Calculated properties

## SmAgGa3 (space group I-4m2)
DFT-PBE results
volume: 20.7 Å³ per atom

## hcp Hf (space group P63/mmc)
DFT-PBEsol results
compression modulus: 115 GPa
observed: bulk modulus = 109 GPa (hcp)

## ordered CdSe0.25Te0.75 (space group P-4m2)
DFT-PBE results
C13: 31.12 GPa
C33: 47.08 GPa
C44: 17.99 GPa
isotropic Poisson ratio (VRH): 0.338
longitudinal sound velocity v_l (polycrystalline): 3.182 km s⁻¹
polycrystalline shear wave velocity: 1.573 km s⁻¹

## PbSiC2 (space group Pmm2), at 2 GPa
DFT (LDA) results
average DOS within approximately ±0.2 eV of the Fermi level: 0.314 states/eV per atom
mean magnitude of the group velocity on the Fermi surface: 7.941 10⁵ m/s

## SrPbNb2O6 (space group P4/mmm), -2% uniaxial strain along [001]
PET-MAD-S 1.6 (machine-learned potential) results
strain energy per atom: 5.428 meV/atom
longitudinal stress in uniaxial tension (+) or compression (−): -6.824 GPa

## CoPt2Ni9 (space group Cmmm)
PET-OMat-S (machine-learned potential) results
formation enthalpy: -0.04 eV per atom

## WMoP2Br2 (space group P-6m2)
DFT-PBE results
remark: doubtful: it includes the strain energy of another functional's geometry
formation enthalpy: 0.06 eV per atom

## SnPtTe4 (space group P2/m), -2% uniaxial strain along [010]
PBE+D3(BJ) results
volume: 26.8 Å³ per atom

## rock-salt NaBr (space group Fm-3m), +1.2% biaxial strain in the (001) plane
DFT-PBE results
strain energy per atom: 0.618 meV/atom
average of the two in-plane principal stresses (tension taken as positive): 0.499 GPa

## Hg2PbP2 (space group P-4m2)
DFT-PBE results
average DOS within approximately ±0.2 eV of the Fermi level: 0.470 states/eV per atom

## stannite-type copper manganese tin sulfide
SCAN results
average DOS within approximately ±0.2 eV of the Fermi level: 0.049 states/eV per atom
spin polarisation of the electronic states near the Fermi level: 13.59 %
maximum local spin moment: 4.236 μB
observed: ordered moment = 4.28 μB (for Mn, at 2 K, by neutron diffraction, on a single crystal)

## ScMn6Ge6 (space group P6/mmm)
DFT (r2SCAN) results
average DOS within approximately ±0.4 eV of the Fermi level: 0.393 states/eV per atom
spin polarisation of the electronic states near the Fermi level: -9.26 %
maximum local spin moment: 2.373 μB
observed: ordered moment = 2.12 μB (for Mn, at 1.5 K, by neutron diffraction, on a powder)

## PbGeSi14 (space group P-42m), -1% biaxial strain in the (100) plane
DFT-PBEsol results
cell parameter along the c axis: 10.95 Å
D_calc: 3.345 g/cm3
mean nearest-neighbour (NN) spacing: 2.369 Å
minimum first-shell coordination distance d_min of Ge: 2.375 Å
distance from germanium to the furthest atom in its first coordination sphere: 2.375 Å
lattice strain perpendicular to the (100) planes: 0.870 %

## MgSnBi2 (space group R3m)
LDA+SOC results
volume: 35.9 Å³ per atom

## LaZn (space group Pm-3m)
DFT (r2SCAN) results
volume: 26.4 Å³ per atom
observed: volume = 26.37 Å³/atom (diffraction)

## Sn2Ge2SSe3 (space group Pm), +2.4% biaxial strain in the (001) plane
rev-vdW-DF2 results
lattice parameter a: 4.570 Å
b: 4.080 Å
cell parameter along the c axis: 11.01 Å
D_calc: 5.270 g/cm3
mean nearest-neighbour (NN) spacing: 2.642 Å
minimum first-shell coordination distance d_min of S: 2.418 Å

## YInAl2N4 (space group P4/mmm), on the lattice of ScInAl2N4
DFT-PBEsol results
compression modulus: 286 GPa

## Cs4PCl (space group P-6m2)
optB86b-vdW results
electron effective mass m*: 0.27 m_e

## tantalum mononitride (space group P-62m), -3% biaxial strain in the (0001) plane, other dimensions held
DFT (LDA) results
average DOS within approximately ±0.2 eV of the Fermi level: 0.086 states/eV per atom
strain energy per atom: 54.36 meV/atom
average of the two in-plane principal stresses (tension taken as positive): -28.18 GPa

## zirconium germanate (space group I-4m2)
r2SCAN+rVV10 results
electron effective mass m*: 0.58 m_e

## B2 RhAl (space group Pm-3m)
RPBE results
remark: doubtful
mean magnitude of the group velocity on the Fermi surface: 4.932 10⁵ m/s

## Cu2CdSnO4 (space group P-3m1), +1% biaxial strain in the (10-10) plane, other dimensions held
DFT-PBEsol results
spin polarisation of the electronic states near the Fermi level: -36.65 %
maximum local spin moment: 0.180 μB
strain energy per atom: 2.276 meV/atom
average of the two in-plane principal stresses (tension taken as positive): 2.763 GPa

## alpha-silicon nitride, +3% biaxial strain in the (11-20) plane, other dimensions held
DFT-PBEsol results
orientationally averaged effective hole mass (harmonic average): 1.484 m_e
strain energy per atom: 30.85 meV/atom
average of the two in-plane principal stresses (tension taken as positive): 14.91 GPa

## GaI3O9 (space group P63)
DFT (LDA) results
remark: doubtful: it relaxed to a cell whose proportions differ from the given one's by over 8%
formation enthalpy: -0.65 eV per atom